{"compound": "tetragonal K2CN2", "space_group": "I4/mmm, tetragonal", "method": "r²SCAN", "remark": "doubtful", "hole conductivity effective mass (directional harmonic mean) [mₑ]": 6.698}
{"compound": "trigonal Fe2Co3", "space_group": "P3m1, trigonal", "method": "PBEsol+DMFT", "largest long-lived d-shell local moment in the paramagnetic state [μ_B]": 1.279, "largest instantaneous d-shell magnetic moment [μ_B]": 2.184, "QP mass enhancement": 2.201}
{"compound": "monoclinic NbTe2", "system": "(010)-plane biaxial strain: +4.5%", "method": "GGA-PBEsol", "mean atomic volume [Å³/atom]": 26.9, "experiment": "unstrained NbTe2 (C2/m): volume = 26.20 Å³/atom (diffraction)"}
{"compound": "tetragonal NaCuPS4", "space_group": "I-4, tetragonal", "method": "PET-OMat-S (machine-learned potential)", "mean atomic volume [Å³/atom]": 23.4}
{"compound": "hexagonal LiZnGe", "space_group": "P63/mmc, hexagonal", "method": "r²SCAN", "ρ [g cm⁻³]": 5.001, "mean nearest-neighbor separation [Å]": 2.607, "a [Å]": 4.265, "c lattice constant [Å]": 6.111, "mean distance d_avg of the 12 nearest atoms from the Li site [Å]": 2.898}
{"compound": "trigonal AsSe2", "space_group": "P-3m1, trigonal", "method": "HSE12s", "remark": "doubtful", "average Fermi velocity [10⁵ m/s]": 8.308}
{"compound": "C4H8N2O4", "space_group": "C2/m", "system": "+2.4% shear strain between [100] and [010]", "method": "OFR2", "remark": "doubtful", "hole conductivity effective mass (directional harmonic mean) [mₑ]": 5.794}
{"compound": "rhombohedral PbZnTe2", "space_group": "R3m, rhombohedral", "system": "(0001)-plane biaxial strain: -2%", "method": "HSE06+D3", "calculated min. direct gap [eV]": 1.371, "strain energy [meV/atom]": 6.250, "average in-plane stress (tensile positive) [GPa]": -1.434}
{"compound": "orthorhombic MgGeS3", "space_group": "Pnma, orthorhombic", "method": "MACE-MPA-0 (machine-learned potential)", "bulk modulus K [GPa]": 55}
{"compound": "rhombohedral CaNiSi2", "space_group": "R-3m, rhombohedral", "method": "HSE", "min. optical phonon freq. at Γ (imag. as negative) [cm⁻¹]": 131.2}
{"compound": "trigonal PbFe2F6", "space_group": "P-31m, trigonal", "method": "PBEsol+DMFT", "largest long-lived d-shell local moment in the paramagnetic state [μ_B]": 3.917, "largest instantaneous d-shell magnetic moment [μ_B]": 3.928}
{"compound": "tetragonal BaCdBiCl", "space_group": "P4/nmm, tetragonal", "method": "GGA-PBEsol", "bulk modulus K [GPa]": 33}
{"compound": "trigonal ScZrTaO6", "space_group": "P-31c, trigonal", "system": "in the ScTiTaO6 lattice", "method": "TPSS", "calculated min. direct gap [eV]": 3.843}
{"compound": "tetragonal NiIn5", "space_group": "I4/mcm, tetragonal", "system": "(001)-plane biaxial strain: -1.5%", "method": "GGA-PBEsol", "mean atomic volume [Å³/atom]": 21.2}
{"compound": "monoclinic C12H32N2O9", "space_group": "C2, monoclinic", "method": "HSE06+D3(BJ)", "enthalpy of formation [eV per atom]": -0.46}
{"compound": "tetragonal La2MnIr4As3", "space_group": "P-4m2, tetragonal", "method": "SevenNet-l3i5 (machine-learned potential)", "remark": "not the ground state", "enthalpy of formation [eV per atom]": -0.73}